Calculated properties

We ran DFT (PBE) on TaNb2C3 [Immm] ([010]–[100] shear strain: +1.5%) and found that its DOS near E_F (about ±0.2 eV) is 0.338 states/eV per atom, its E(ε) − E(0) is 1.298 meV/atom and its shearing stress (τ) is 2.511 GPa.
We ran DFT (LDA) on Cu2CoSnS4 [I-42m] (remark: doubtful) and found that its V/N is 18.1 Å³/atom. As measured, Cu2CoSnS4 (I-42m) has a volume of 19.63 Å³/atom (diffraction).
We ran DFT (PBE) on rosiaite (lead metaantimonate) (pressurized to 6 GPa) (remark: doubtful) and found that its Δn (n_e − n_o) is -0.057.
When GeSSe [Pc] is calculated with DFT (LDA), the V/N is 23.7 Å³/atom.
When PbSnO2 [P4mm] (+2% uniaxial strain along [001], other dimensions held) is calculated with HSE06@PBE, the calculated direct gap E_g,dir is 2.492 eV.
We ran DFT (PBEsol) on W3Re [Pm-3n] (-1.5% biaxial strain in the (001) plane) and found that its V/N is 15.3 Å³/atom.
When alpha-cobalt is calculated with SevenNet-l3i5 (machine-learned potential), the lowest zone-center optical phonon frequency (negative if imaginary) is 128.2 cm⁻¹.
When W3MoS8 [Imm2] (+1% uniaxial strain along [100]) is calculated with PBE+D3(BJ) (remark: doubtful), the CBM effective mass is 0.57 m0.